Simulation summary

* Ni3Sn-type Ti3In: MACE-MPA-0 (machine-learned potential) atomic volume 18.1 Å3/atom
* tetragonal PdMn (P4/mmm): revPBE magnetization M 0.00 μB per atom
* alpha-LiFeO2-type lithium indium oxide, ε_biax = +2.4% in the (001) plane, all other strains zero: RPBE computed Eg 1.52 eV [measured: LiInO2 (I41/amd): optical gap = 4.0 eV (from a Tauc plot, at an unstated temperature, by diffuse reflectance, on a powder)]
* orthorhombic BaSrF2Cl2 (Imma), uniaxial strain ε = +0.75% along [001]: DFT (PBE) reciprocal of the direction-averaged inverse hole effective mass 1.545 m₀, E_strained − E_unstrained 0.090 meV/atom, stress along the uniaxial loading direction (positive for tension) 0.253 GPa
* hexagonal rhenium diboride (P6_3/mmc), uniaxial strain ε = +1% along [1-100]: PET-OMat-S (machine-learned potential) E_strained − E_unstrained 1.834 meV/atom, stress along the uniaxial loading direction (positive for tension) 6.493 GPa
* Nb4C3N (Pm-3m): DFT-LDA bulk modulus B0 334 GPa
* NiCo2CuAl2 (P-4m2): EAM (force field) atomic volume 15.4 Å3/atom
* TaS2, sheet, +3.2% biaxial strain in its plane: DFT-LDA mean density of states in a window of roughly ±0.2 eV centred on EF 0.564 states/eV per atom, E_strained − E_unstrained 23.22 meV/atom, mean in-plane 2D stress (positive = tensile) 3.504 N/m
* orthorhombic Ti2MoN3 (Immm): AM05 mean density of states in a window of roughly ±0.2 eV centred on EF 0.441 states/eV per atom
* AlBNAs (P-6m2): r²SCAN+D3(BJ)+SOC atomic volume 15.6 Å3/atom
* tetragonal NaMgAs (P4/nmm), (001) in-plane biaxial strain of -2.4%: PBE+D3(BJ) E_strained − E_unstrained 6.772 meV/atom, mean in-plane normal stress in the tension-positive convention -2.175 GPa
* MgZn2O3 (P-3m1), +1.5% biaxial strain in the (0001) plane: DFT (PBEsol) E_strained − E_unstrained 4.298 meV/atom, mean in-plane normal stress in the tension-positive convention 4.915 GPa